Simulation summary

compound  space group  system  method  volume [Å³/atom]  lab value
Al1 In1 Sb2  P-4m2  -1.5% (001) biaxial strain  r2SCAN  31.7  -
Al3 As1 P2  P3m1  -1.2% strain applied along the [0001] axis  GFN1-xTB (tight binding)  21.3  -
Ga2Al3P2As3  R3m  +3% uniaxial strain along [1-100]  GFN1-xTB (tight binding)  22.5  -
Al2 As1 B1 N4  Cm  -  PBEsol  9.4  -
Al4 As3 Sb1  R3m  -  PBE  25.1  -
Al1 Ge2 Sb1 Se5  P3m1  -  rev-vdW-DF2  23.4  -
Al1 Ga3 N4  P3m1  -1.5% strain applied along the [0001] axis  GFN1-xTB (tight binding)  12.7  -
Ge2 O8 Si1 Sn1  C2/m  +1% strain applied along the [001] axis  rigid-ion Morse (force field)  9.8  -
Ga1 N1  -  -  LDA  11.1  volume = 11.52 Å³/atom (diffraction)
Ba2 Nb1 Se6 Ti1  P-3m1  -  PBEsol  25.0  -
Al2InAs  P63/mmc  at 2 GPa  PET-MAD-S 1.6 (machine-learned potential)  20.6  -
Cd1 Hf4 Pt1  C2/m  -  r2SCAN  20.3  -
half-Heusler TiPtSn  F-43m  +3% (001) biaxial strain  CHGNet 0.3.0 (machine-learned potential)  20.4  unstrained TiPtSn (F-43m): volume = 19.48 Å³/atom (diffraction)
O4 Ti1 Zr1  Cmmm  +0.75% strain applied along the [010] axis  rigid-ion Morse (force field)  11.7  -
Bi1 Ge1 Sb1 Te4  R3m  +2.4% strain applied along the [1-100] axis  LDA  30.7  -
Si5 Sn7  P3m1  -  PET-OMAD-S (machine-learned potential)  27.9  -
C2 Ta1 W3  P6_3/mmc  -  PBEsol  12.7  -
Cr1 O4 V1  Cmmm  -  PBEsol  9.5  Cr1 O4 V1 (Cmcm): volume = 11.38 Å³/atom (diffraction)
TaTiN2  Pmm2  -  PBE  10.4  -
Cd2 Ga1 In3 O8  R-3m  -  MACE-MPA-0 (machine-learned potential)  13.8  -
WAs  P63mc  -  r2SCAN  17.5  -
YSc5N6  P-3m1  -  r2SCAN  12.0  -
Ge1 O4 Ti1  Cmmm  -  PBEsol  9.9  -
Zr2CSn MAX phase  -  -  PBE  18.1  -
Mo2 Nb1 Se4  C2/m  +1% strain applied along the [001] axis  SevenNet-l3i5 (machine-learned potential)  20.1  -
Ge1 O3 Ti1  Amm2  -  PBE  12.7  -
bulk Janus 3R-MoSSe  -  +1% (0001) biaxial strain  SevenNet-0+D3(BJ) (machine-learned potential)  18.6  -
PbCuS2  P4/mmm  -  r2SCAN  20.5  -
La2ScAlO6  R-3  -  MACE-MPA-0 (machine-learned potential)  12.2  -
matlockite-type BaFCl  P4/nmm  at a pressure of 3 GPa  PBEsol  21.3  BaFCl (P4/nmm) at ambient pressure: volume = 23.25 Å³/atom (diffraction)
In2Ga2P3As  R3m  -  GFN1-xTB (tight binding)  24.3  -
In2 S1 Se1  P-6m2  -  vdW-DF-cx  28.2  -